Li2O (Pn-3m) | PET-MAD-S 1.6 (machine-learned potential) | volume 11.8 A^3/atom [expt.: Li2O (Fm-3m): volume = 8.19 Å³/atom (diffraction)]
Pt3Cd3SnSb (Pm), -1% equibiaxial strain in (100) | GGA-PBE | volume 21.2 A^3/atom
Pb2MgMoO6 (Fm-3m) | GGA-PBE | volume 12.9 A^3/atom
SnCdO2 (P4mm) | PET-OMAD-S+D3(BJ) (machine-learned potential) | volume 15.3 A^3/atom
Ag5In4Sn (Cm), -1% equibiaxial strain in (010) | PET-MAD-S 1.6 (machine-learned potential) | volume 21.3 A^3/atom
NiCu5 (P-3m1) | GGA-PBEsol | volume 11.1 A^3/atom
CsCu2Br3 (Cmcm) | PET-OMAD-S (machine-learned potential) | volume 29.0 A^3/atom [expt.: volume = 29.52 Å³/atom (diffraction)]
HfZr2NbO8 (Amm2) | SevenNet-0 (machine-learned potential) | volume 11.4 A^3/atom
YAlO3 (R32), -1% equibiaxial strain in (0001) | r²SCAN | volume 11.2 A^3/atom [expt.: unstrained YAlO3 (P63/mmc): volume = 12.34 Å³/atom (diffraction)]
HfW3S4O4 (Cmmm) | DFT-LDA | volume 14.4 A^3/atom
cubic Rb2KCrF6 | PET-OMat-S (machine-learned potential) | volume 18.2 A^3/atom [expt.: volume = 17.14 Å³/atom (diffraction)]
HgMgSeTe (R3m) | DFT-LDA | volume 29.4 A^3/atom
Ba3ZrSn2O9 (P4/mmm) | GGA-PBEsol | volume 14.3 A^3/atom
high quartz (SiO2), +3% equibiaxial strain in (10-10) | non-SCC DFTB (tight binding) | volume 13.4 A^3/atom [expt.: unstrained SiO2 (P6222): volume = 13.23 Å³/atom (diffraction)]
ZnSnBi2 (R3m) | GGA-PBE | volume 36.1 A^3/atom
RbN2 (I4/mmm), -1.5% equibiaxial strain in (100) | DFT-LDA | volume 19.1 A^3/atom